Calculations on zirconium nickel platinum germanide (Zr2NiPtGe2) (P-4m2) (superlattice with a 1 + 1 repeat) with PBEsol yield an atomic volume of 17.9 Å^3/atom.

Calculations on the Sr-Eu-Tl compound SrEuTl4 (P-6m2) (superlattice with a 1 + 1 repeat) with PET-OMat-S (machine-learned potential) yield an atomic volume of 32.0 Å^3/atom.

Calculations on SnSSe (I2_12_12_1) with PBE yield an atomic volume of 32.7 Å^3/atom.

With LDA, we obtain for CaSnF2I2 (P4mm) an atomic volume of 23.2 Å^3/atom.

Calculations on MnNi3Zn4 (P4/mmm) with MACE-MPA-0 (machine-learned potential) yield an atomic volume of 12.4 Å^3/atom.

With vdW-DF-cx, we obtain for Zr4CN3 (C2/m) an atomic volume of 12.2 Å^3/atom.

Calculations on the Ni-Fe-Co compound NiFe2Co (P-6m2) with RPBE yield an atomic volume of 11.6 Å^3/atom.

Calculations on AlBN2 (P3m1) with PET-MAD-S 1.6 (machine-learned potential) yield an atomic volume of 8.2 Å^3/atom.

Calculations on aluminum gallium nitride (AlGaN2) (P3m1) (superlattice with a 1 + 1 repeat) with PET-OMat-S (machine-learned potential) yield an atomic volume of 11.2 Å^3/atom.

Calculations on MgCd3Se2S2 (Cmm2) (superlattice with a 1 + 1 repeat) with MACE-MPA-0 (machine-learned potential) yield an atomic volume of 27.4 Å^3/atom.

With PET-MAD-S 1.6 (machine-learned potential), we obtain for Cd3ZnS2TeSe (Pm) (superlattice with a 2 + 2 repeat) an atomic volume of 26.9 Å^3/atom.

Calculations on SrGa2 (I41/amd) with PET-OMat-S (machine-learned potential) yield an atomic volume of 25.9 Å^3/atom.

With PBE+D3, we obtain for aluminum gallium phosphide (AlGaP2) (P-4m2) (superlattice with a 3 + 3 repeat) an atomic volume of 20.8 Å^3/atom.

With PET-OMAD-S (machine-learned potential), we obtain for hcp Hf (P63/mmc) an atomic volume of 21.7 Å^3/atom. Measurements on it find a volume of 22.38 Å³/atom (diffraction).

With PBE+D3(BJ), we obtain for calcium magnesium cadmium chloride (CaMgCd2Cl8) (P2/m) (superlattice with a 1 + 1 repeat) an atomic volume of 24.8 Å^3/atom.

With PBEsol, we obtain for palladium nickel telluride (PdNiTe4) (P2/m) an atomic volume of 23.0 Å^3/atom.